Calculations on orthorhombic Zn2Ca2AsS2Cl in Imm2, no. 44 with OFR2 yield a hole conductivity effective mass (directional harmonic mean) of 0.831 mₑ.
Calculations on cubic In4P3Bi in P-43m, no. 215 with GFN1-xTB (tight binding) yield an average volume per atom of 30.0 A^3/atom.
Calculations on rhombohedral Pd3PtSr2 in R-3m, no. 166 (+1.6% (10-10) biaxial strain) with PBEsol yield a density of electronic states g(E) within roughly 0.2 eV on either side of the Fermi level of 0.564 states/eV per atom, an elastic strain energy of 5.209 meV per atom and an average of the two in-plane principal stresses (tension taken as positive) of 2.597 GPa.
With r2SCAN, we obtain for cubic AlCoIrZr in F-43m, no. 216 ((001) plane strained biaxially by +2.4%, remaining dimensions unchanged) (remark: without LO-TO splitting) a highest phonon wavenumber at q = 0 (without LO–TO splitting) of 273 cm⁻¹.
With SevenNet-0+D3(BJ) (machine-learned potential), we obtain for rhombohedral WSTe in R3m, no. 160 a softest optical mode frequency at q = 0 (negative if unstable) of 24.70 cm⁻¹.
With HSE06, we obtain for monoclinic GaCdSbTe in Cm, no. 8 a computed bandgap energy of 0.57 eV.
Calculations on orthorhombic ordered Mg0.5Zn0.5O in Pmmn, no. 59 (+1.5% (100) biaxial strain) with B1WC yield a computed lowest direct band-gap energy E_dir of 4.239 eV. When Mg0.5Zn0.5O (alloy, P63mc) is measured, the band gap is 4.5 eV (film).
Calculations on Sr4AsI5 in C2/m with r2SCAN (remark: without LO-TO splitting) yield a highest phonon wavenumber at q = 0 (without LO–TO splitting) of 158 cm⁻¹.
Calculations on tetragonal Ga3BSb4 in P-4m2, no. 115 with HSE06 yield an average volume per atom of 25.9 A^3/atom.
Calculations on rhombohedral Mg2BaP2O8 in R-3, no. 148 with optB86b-vdW yield a computed bandgap energy of 5.67 eV.
Calculations on monoclinic Nb4Ti in C2/m, no. 12 with HSEsol (remark: without LO-TO splitting) yield a highest phonon wavenumber at q = 0 (without LO–TO splitting) of 197 cm⁻¹.
With optB86b-vdW, we obtain for orthorhombic Ta2Se5 in Cmmm, no. 65 a computed bandgap energy of 0.00 eV.